Simulation summary

| crystal | symmetry | system | experiment | functional | remark | result |
|---|---|---|---|---|---|---|
| AlBN2 | P3m1, #156 | (0001) plane strained biaxially by -0.5% | - | DFT-PBEsol | - | calculated bandgap 3.95 eV |
| hexagonal Sb2Te | P-3m1, #164 | +1.6% uniaxial strain parallel to [1-100] | unstrained Sb2Te (P-3m1): a = 4.272, c = 17.633 Å | r2SCAN+D3(BJ) | - | unit-cell parameter a 4.354 Å; unit-cell edge length c 17.64 Å; density 6.454 g cm⁻³; average nearest-neighbor distance 2.980 Å; shortest Te nearest-neighbour distance 3.002 Å; maximum first-shell Te–neighbour separation r_max 3.171 Å |
| NaY2AgSe4 | P2/m | at 2 GPa | - | DFT-PBEsol | without LO-TO splitting | maximum zone-center phonon frequency (no LO-TO splitting) 224 cm-1 |
| Rb2AgAsF6 | Fm-3m, #225 | - | - | GW (G₀W₀@PBE) | - | calculated bandgap 4.32 eV |
| B2 YCd | - | - | - | DFT-PBEsol | - | calculated bandgap 0.00 eV |
| AlBAs2 | P-4m2 | -1.6% uniaxial strain along [001] | - | DFT-PBEsol | - | calculated bandgap 0.52 eV |
| Re3FeB4 | Pm, #6 | - | - | DFT-r2SCAN | - | V/N 9.6 Å³ per atom |
| Ru3Al5 | I4mm | - | - | PET-OMAD-S (machine-learned potential) | - | lowest optical phonon frequency at Γ (imaginary shown as negative) 80.01 cm-1 |
| Pt2Si (diplatinum silicide) | I4/mmm, #139 | (100) plane strained biaxially by -1.2% | - | WC | - | DOS within ~0.2 eV of E_F 0.266 states/eV per atom; mean Fermi velocity ⟨v_F⟩ 9.746 10⁵ m/s |
| Al2CO | I-42d | +1% uniaxial strain along [100] | - | mBEEF | - | calculated lowest direct bandgap 2.882 eV |
| SrTaNO2 | Ima2, #46 | - | - | DFT-PBEsol | doubtful | orientationally averaged electronic relative permittivity ε_r,∞ 7.916; directionally averaged long-wavelength refractive index 2.813 |
| Ta2CrIr | P4/mmm | -1.2% biaxial strain in the (001) plane | - | DFT (LDA) | - | V/N 14.6 Å³ per atom |
| CsCl-type AlRu | - | - | bulk modulus 208 GPa | DFT-r2SCAN | - | B_0 223 GPa |
| CoMn3Ni4 | P4/mmm, #123 | +1.6% uniaxial strain parallel to [110] | - | DFT-PBEsol | not the ground state | unit-cell parameter a 2.435 Å; unit-cell edge length c 14.23 Å; density 9.025 g cm⁻³; average nearest-neighbor distance 2.435 Å; shortest Mn nearest-neighbour distance 2.435 Å; maximum first-shell Mn–neighbour separation r_max 2.494 Å |
| IrAg2Cu3 | P2/m, #10 | - | - | DFT-r2SCAN | - | unit-cell parameter a 4.507 Å; unit-cell edge length b 2.733 Å; unit-cell edge length c 6.792 Å; density 11.98 g cm⁻³; average nearest-neighbor distance 2.572 Å; ∠(a, c) of the conventional cell 97.51 degrees |
| TaGe | Cmcm, #63 | with the lattice vectors of HfGe | - | MS-B86bl | doubtful | mean Fermi velocity ⟨v_F⟩ 4.805 10⁵ m/s |